Formula & Space group & Case & experiment & Method & Remark & Result \\
\hline
triclinic NbWMo2S8 & P1 & arsenic atom occupying a sulfur lattice site (site 5 of 8), 1 out of 24 & - & r2SCAN+D3(BJ) & - & a-axis length 3.229 Å; unit-cell edge length b 7.063 Å; lattice constant c 9.571 Å; ⟨d_NN⟩ (dopant site, 3-fold coordination) 2.530 Å; atomic volume change ΔΩ/Ω_0 -0.186 % \\
trigonal ZrSi3C4 & P3m1 & - & - & SevenNet-l3i5 (machine-learned potential) & - & mean atomic volume 12.0 A^3/atom \\
monoclinic CrPAs & C2/m & (100) slab, film thickness 7.3 Å & - & DFT-PBE & doubtful & work function φ 4.49 eV \\
rhombohedral InAlSb2 & R3m & tin atom occupying an aluminum lattice site, +0.75% (0001) biaxial strain ({111} of the parent cubic lattice), 14.3% Sn-doped & - & DFT-PBEsol & - & calculated gap between the highest occupied and lowest unoccupied levels 0.000 eV \\
Ra & - & (110) surface slab, thickness ~11 Å, Ba replacing the outermost Ra atoms & - & DFT (r2SCAN) & - & work function φ 2.38 eV \\
bcc Fe & - & - & volume 11.84 Å³/atom (diffraction) & DFT-PBE & - & mean atomic volume 11.3 A^3/atom \\
rhombohedral AlInO3 & R3c & - & - & PBE+D3(BJ) & - & calculated bandgap energy 2.25 eV \\
PbSnO2 & P4/nmm & sheet, 5 layers & - & PBE+D3(BJ) & doubtful & EA 2.66 eV \\
monoclinic WMoTe4 & Cm & nanosheet, 2-layer & - & hybrid DFT (HSE06) & doubtful & EA 3.62 eV \\
tetragonal TiN & I4/mmm & +0.75% biaxial strain in the (001) plane & - & DFT (r2SCAN) & - & mean density of states in a window of roughly ±0.4 eV centred on E_F 0.417 states/eV per atom \\
hexagonal WMo3S8 & P-6m2 & - & - & PBE+D3(BJ) & - & a-axis length 3.149 Å; lattice constant c 24.16 Å \\
simple cubic Ge & - & (111) slab, film thickness 4.6 Å & Ge (Fd-3m): surface energy 1.06 J/m² ((111) face, near liquid nitrogen temperature) & DFT-PBE & doubtful: it includes the strain energy of another functional's geometry & γ_surf 0.61 J/m² \\
monoclinic MoReS2Se2 & Cm & nanosheet, 2-layer & - & PBE+D3(BJ) & - & cleavage energy E_cl 0.59 J/m² \\
cubic Ta2NbIr & Fm-3m & neutral missing iridium atom, 32 atoms per supercell, pure elements as reference & - & DFT-PBEsol & - & formation energy 4.75 eV \\
HfTa4C5 & C2/m & neutral O interstitial, 30-atom cell & - & DFT-PBE & - & mean density of states in a window of roughly ±0.4 eV centred on E_F 0.267 states/eV per atom \\
Hf3Si3N8 & R3 & neutral N vacancy (next to 3 Si), 28-atom cell & - & DFT (r2SCAN) & - & calculated width of the largest electronic gap close to E_F 1.273 eV; calculated gap between the highest occupied and lowest unoccupied levels 0.000 eV \\
rhombohedral Al2Se3 & R3 & neutral missing aluminum atom (3-fold site), 30-atom host supercell & - & DFT (r2SCAN) & doubtful: the cell, or its vacuum, may be too small for this result & average outward displacement of the defect's nearest neighbors 1.108 Å; maximum host-atom displacement Δr_max 1.744 Å \\
beta-Zn2V2O7 & C2/m & (110) surface, 5.0 Å film & - & DFT (r2SCAN) & - & mean nearest-neighbour distance 1.768 Å; film thickness t from the outermost nuclear positions 4.167 Å; min. internuclear distance 1.708 Å \\
NiSi & - & (001) surface slab, thickness ~9 Å, Ir replacing the outermost Ni atoms & - & DFT-PBE & - & calculated bandgap energy 0.00 eV \\
tetragonal NaLuO2 & I41/amd & - & - & DFT-PBE & - & K_0 108 GPa \\
MgCd2O3 & P3m1 & (11-20) surface, 5.1 Å film & - & DFT-PBEsol & - & mean nearest-neighbour distance 2.010 Å; film thickness t from the outermost nuclear positions 3.707 Å; min. internuclear distance 1.880 Å \\
rhombohedral HfSiC2 & R3m & (11-20) slab, film thickness 6.6 Å & - & DFT (LDA) & - & calculated min. direct gap 0.769 eV \\
cubic TiAg3 & Pm-3m & (111) slab, film thickness 9.4 Å & - & DFT-PBEsol & - & mean density of states in a window of roughly ±0.2 eV centred on E_F 1.167 states/eV per atom; spin polarization ratio near the Fermi energy 57.01 %; highest spin moment of any atom 1.371 μ_B \\
TlTaS3 & Pnma & (010) surface, 6.9 Å film & - & DFT-PBEsol & - & γ_surf 0.28 J/m² \\
1T-TiSe2 & - & nanosheet, 2-layer & - & PBE+D3(BJ) & - & cleavage energy E_cl 0.59 J/m² \\
tetragonal FeS & P4/nmm & nanosheet, 5-layer & - & PW91 & doubtful & work function φ 4.87 eV \\
orthorhombic HfZrAl & Ima2 & - & - & DFT-PBE & - & mean density of states in a window of roughly ±0.4 eV centred on E_F 0.985 states/eV per atom; G_VRH 49.90 GPa; E_Hill 129.1 GPa \\
ZrTiC & R3m & (11-20) surface, 8.0 Å film & - & DFT-PBEsol & - & work function φ 3.00 eV \\
trigonal K3AgCrSeO8 & P3m1 & - & - & DFT-PBE & doubtful: the cell and its end members may not have kept one structure & formation energy referenced to the P-3m1 phases of K3AgCr2O8 and K3AgSe2O8 -0.589 meV/atom \\
trigonal ScInN2 & P3m1 & (11-20) slab, film thickness 5.3 Å & - & PW91 & doubtful: it includes the strain energy of another functional's geometry & γ_surf 1.46 J/m² \\
MgP2Mo2O10 & P1 & neutral P vacancy (site 1 of 2), 30-atom cell & - & DFT-PBE & - & average outward displacement of the defect's nearest neighbors 0.295 Å; maximum host-atom displacement Δr_max 0.518 Å \\
Al5InN6 & C2/m & - & - & DFT-PBEsol & - & mean atomic volume 9.1 A^3/atom \\